[DFT (PBEsol)] MgZn4O5 in R3m: bulk modulus K = 139 GPa
[PET-MAD-S 1.6 (machine-learned potential)] LaLuV2O8 in I-4m2: bulk modulus K = 117 GPa
[PET-OMat-S+D3(BJ) (machine-learned potential)] In5LiTe8 in C2: bulk modulus K = 25 GPa
[SevenNet-l3i5 (machine-learned potential)] HfRbCsCl6 in F-43m: bulk modulus K = 10 GPa
[DFT (PBEsol)] SnSi3O8 in C2: bulk modulus K = 10 GPa
[SevenNet-0 (machine-learned potential)] BiNbLi2O6 in R-3: bulk modulus K = 93 GPa
[PET-OMAD-S (machine-learned potential)] CdPbSe2 in Cm: bulk modulus K = 57 GPa
[DFT (PBE)] face-centered cubic nickel: bulk modulus K = 196 GPa; vs experiment: bulk modulus 177.3 GPa (soft)
[PET-OMAD-S (machine-learned potential)] MoHfN2 in P-3m1: bulk modulus K = 284 GPa
[MACE-MPA-0 (machine-learned potential)] Mn3Ni in Pm-3m: bulk modulus K = 116 GPa
[PET-MAD-S 1.6 (machine-learned potential)] Mo3NbC2N2 in Pmm2: bulk modulus K = 270 GPa
[MACE-MPA-0 (machine-learned potential)] HfTiN2 in P4/mmm, on the lattice of HfZrN2: bulk modulus K = 183 GPa
[DFT (PBEsol)] cubic pyrochlore cadmium niobate: bulk modulus K = 159 GPa
[DFT (PBEsol)] Ga3P2As in P3m1, on the lattice of In3P2As: bulk modulus K = 21 GPa
[DFT-LDA] NbTaN2 in Imm2: bulk modulus K = 366 GPa
[MACE-MPA-0 (machine-learned potential)] CoPtNiSi6 in P3m1: bulk modulus K = 162 GPa
[DFT (PBE)] L12 AuCu3 in Pm-3m: bulk modulus K = 140 GPa; vs experiment: bulk modulus 152 GPa
[PET-OMat-S (machine-learned potential)] Ni10ZrSr in P6/mmm: bulk modulus K = 146 GPa
[DFT-LDA] AlGa4As5 in I-4m2: bulk modulus K = 74 GPa
[PET-OMat-S (machine-learned potential)] PtRu4 in P-3m1: bulk modulus K = 280 GPa
[MACE-MPA-0 (machine-learned potential)] HgZnSeTe in R3m: bulk modulus K = 41 GPa
[r2SCAN meta-GGA] SnSi7 in P-43m, on the lattice of GeSi7: bulk modulus K = 112 GPa
[PET-OMat-S (machine-learned potential)] Li2GeMoO6 in R-3: bulk modulus K = 149 GPa
[r2SCAN meta-GGA] rock-salt germanium(II) sulfide in Fm-3m: bulk modulus K = 68 GPa; vs experiment: GeS (alpha-SnS type, Pnma): bulk modulus 40.7 GPa